DFT results

We ran DFT-HSE06 on CsKTeCl6 [F-43m] and found that its calculated E_g is 3.49 eV.
We ran SevenNet-0 (machine-learned potential) on Cl4HfI2Rb2 [I4/mmm, no. 139] and found that its atomic volume is 37.4 Å^3/atom.
When a Sn-on-Ge substitution (Sn_Ge) (site 1 of 2) in Ge2Pd3PtSi2 [Pm, no. 6] (25% Sn doping) is calculated with DFT-r2SCAN, the cell parameter a is 5.733 Å, the b-axis lattice constant is 3.603 Å, the length of lattice vector c is 6.207 Å, the mean distance between the dopant and its 8 nearest neighbours is 2.745 Å and the atomic volume change ΔΩ/Ω_0 is 2.900 %.
We ran DFT-PBE on a neutral Ba vacancy (V_Ba) in BaO6SrTi2 [P4mm, no. 99] (40-atom cell, chemical potentials of the pure elements) and found that its energy of formation is 8.28 eV.
When Pb2SeTe [R-3m, no. 166] is calculated with DFT (LDA), the calculated E_g is 0.45 eV. In experiments on PbSe0.5Te0.5 (alloy, Fm-3m), the band gap is 0.3 eV (300 K, optical gap).
When the CoSiTi(001) surface [Pnma, no. 62] (slab thickness = 6.9 Å) is calculated with rev-vdW-DF2 (remark: doubtful: it includes the strain energy of another functional's geometry), the γ_surf is 2.98 J/m^2.
When C3NNb2Ta2 [Cmm2, no. 35] is calculated with PET-OMAD-S (machine-learned potential), the formation energy from the elements is -0.56 eV atom⁻¹.
When a Bi-on-Sn substitution (Bi_Sn) (site 2 of 2) in GeO8Sn3 [Immm, no. 71] (1 out of 6) is calculated with HSE06+D3(BJ) (remark: doubtful), the calculated width of the largest electronic gap close to E_F is 0.960 eV, the total spin magnetic moment of the cell is 0.000 μ_B and the highest spin magnetic moment among all atomic sites is 0.000 μ_B.